First-principles data

* orthorhombic Pd3Se (palladium selenide) [Cmcm, No. 63], (100) face, 11.5 Å thin film: DFT-HSE06 theoretical energy gap 0.0 eV
* TiSe2 (titanium selenide), slab model of the (001) surface, with a thickness of about 8 Å: DFT-HSE06 theoretical energy gap 0.4 eV
* trigonal Hf2ZrC2N(11-20) surface [P-3m1, No. 164], 9.8 Å thin film: DFT-HSE06 theoretical energy gap 0.0 eV
* monoclinic ZrMo2O8 (zirconium molybdenum oxide) [C2/m, No. 12]: DFT-HSE06 theoretical energy gap 4.1 eV
* orthorhombic Sr2CaGa2Ge2 (strontium calcium gallium germanide) [Immm, No. 71], (010) face, 4.6 Å thin film: r2SCAN+SOC theoretical energy gap 0.0 eV
* hexagonal intermetallic Sc2Fe3Al(10-10) surface [P6_3/mmc, No. 194], 8.6 Å thin film: DFT-HSE06 theoretical energy gap 0.0 eV
* monoclinic intermetallic Ni2PdSn4 [C2/m, No. 12]: DFT-r2SCAN theoretical energy gap 0.0 eV
* trigonal intermetallic Pd3AgCu2(10-10) surface [P-3m1, No. 164], 9.4 Å thin film: DFT-HSE06 theoretical energy gap 0.0 eV
* 9R Li(0001) surface [R-3m, No. 166], 14.9 Å thin film: BLYP theoretical energy gap 0.0 eV [observed: bulk Li (R-3m): band gap = 0 eV (a metal, no gap)]
* trigonal ordered In0.5Al1.5NP [P3m1, No. 156]: DFT-r2SCAN theoretical energy gap 0.0 eV
* Tl2ZrBr6 (thallium zirconium bromide), slab model of the (001) surface, ~12 Å thick, indexed on the ordered crystal's axes: DFT-HSE06 theoretical energy gap 3.5 eV
* hexagonal LaCl3 [P63/m]: DFT-HSE06 theoretical energy gap 5.8 eV [observed: band gap = 7.0 eV]